Crystal  Space group  Case  Method  Computed E$_g$ [eV]  measured
face-centered cubic gold  -  +3% biaxial strain parallel to (110)  PBE+SOC  0.00  unstrained Au (Fm-3m): band gap = 0 eV (a metal, no gap)
Zn$_3$S$_2$Se  No. 119  -  mBJ  3.33  -
wurtzite beryllium oxide  No. 186  -  GW (G0W0 from PBE)  10.38  band gap = 10.59 eV (ground-state structure, not zinc-blende)
rock-salt SrO  Fm-3m  at 3 GPa  GLLB-SC  6.90  SrO (Fm-3m) at ambient pressure: band gap = 5.77 eV
YHg  Pm-3m  on the lattice of YZn  DFT-PBEsol  0.00  -
aluminum (Al)  No. 225  +1.6% (111) biaxial strain, out-of-plane dimension fixed  DFT (LDA)  0.00  unstrained Al (Fm-3m): band gap = 0 eV (a metal, no gap)
Be5Co  F-43m  -  DFT (r2SCAN)  0.00  -
hcp cadmium  No. 194  -0.8% uniaxial strain parallel to [0001]  DFT (r2SCAN)  0.00  unstrained Cd (P63/mmc): band gap = 0 eV (a metal, no gap)
magnesium metagermanate ilmenite  -  under 12 GPa  BLYP  4.47  MgGeO3 (Pbca) at ambient pressure: optical gap = 5.68 eV (polycrystal, 295 K, diffuse reflectance)
wurtzite aluminum nitride  No. 186  +1% biaxial strain parallel to (0001)  HSE06@PBE  5.30  unstrained AlN (hexagonal, P63mc): band gap = 5.9 eV (293 K)
Rb2PdC2  P-3m1  -  HSE06@PBE  2.50  optical gap = 2.77 eV (at the absorption edge's inflection point, at an unstated temperature, by diffuse reflectance, on a powder)
delafossite copper indium oxide  -  under 6 GPa  DFT-PBE  0.54  -
α-LiAlO2  R-3m  +1.6% biaxial strain in the (11-20) plane  DFT (r2SCAN)  7.21  -
WHfC$_2$  No. 164  cell parameters taken from HfTaC$_2$  DFT (r2SCAN)  0.00  -
marcasite-type iron diselenide  No. 58  under 6 GPa  hybrid DFT (HSE06)  1.53  FeSe2 (Pnnm) at ambient pressure: band gap = 0.9 eV
antifluorite sodium sulfide  No. 225  +2% biaxial strain parallel to (001)  HSE06@PBE  3.35  -